First-principles data

DFT-r2SCAN predicts that Co₂In₃Sc₃Zn (P6̄) (remark: the magnetic order is undecided) has a highest magnetic moment on any atom of 1.13 μ_B, a magnetization of 0.05 T, an unsigned degree of spin polarisation at EF of 20 % and a ferromagnetic stabilization energy relative to the lowest competing magnetic order of -9 meV per magnetic atom. DFT-r2SCAN predicts that Fe₄Ga (I4/m) has a highest magnetic moment on any atom of 2.74 μ_B, a magnetization of 1.99 T, an unsigned degree of spin polarisation at EF of 48 % and a ferromagnetic stabilization energy relative to the lowest competing magnetic order of 176 meV per magnetic atom. DFT-r2SCAN predicts that FeV₃Zr₂ (R3̄m) has a highest magnetic moment on any atom of 1.85 μ_B, a magnetization of 0.13 T and an unsigned degree of spin polarisation at EF of 35 %. DFT-HSE06 gives CaFe₃O₁₂Ti₄ (Im3̄) (remark: the magnetic order is undecided) a highest magnetic moment on any atom of 3.43 μ_B, a magnetization of 0.00 T and a ferromagnetic stabilization energy relative to the lowest competing magnetic order of 0.0 meV per magnetic atom. In experiments on it, the ordered moment is 3.78 μB (for Fe, 1.5 K, neutron powder diffraction). DFT-r2SCAN gives F₆NiTi (R3̄) (remark: the magnetic order is undecided) a highest magnetic moment on any atom of 1.73 μ_B, a magnetization of 0.23 T and a ferromagnetic stabilization energy relative to the lowest competing magnetic order of -2 meV per magnetic atom. DFT-r2SCAN gives Co₄GaTb (P6/mmm) (remark: 4f moments left out) a highest magnetic moment on any atom of 1.78 μ_B, a magnetization of 0.00 T, an unsigned degree of spin polarisation at EF of 0.00 % and a ferromagnetic stabilization energy relative to the lowest competing magnetic order of -19 meV per magnetic atom. In experiments on Co4GaTb (alloy, P6/mmm), the saturation moment per atom is 0.6667 μB (4 K, magnetisation to 9 T). DFT-r2SCAN gives cubic perovskite SrFeO3 (Pm-3m) (remark: the magnetic order is undecided) a highest magnetic moment on any atom of 3.20 μ_B, a magnetization of 0.82 T, an unsigned degree of spin polarisation at EF of 13 % and a ferromagnetic stabilization energy relative to the lowest competing magnetic order of 6 meV per magnetic atom. As measured, it has an ordered moment of 2.7 μB (cubic perovskite, for Fe, 77 K, stoichiometric, helical order) and a saturation moment per atom of 0.7 μB (in a saturating field, 4 K, pulsed-field magnetization along [111]). r2SCAN+U predicts that BaNiO₅Y₂ (Immm) has a highest magnetic moment on any atom of 1.61 μ_B, a magnetization of 0.00 T and a ferromagnetic stabilization energy relative to the lowest competing magnetic order of -57 meV per magnetic atom.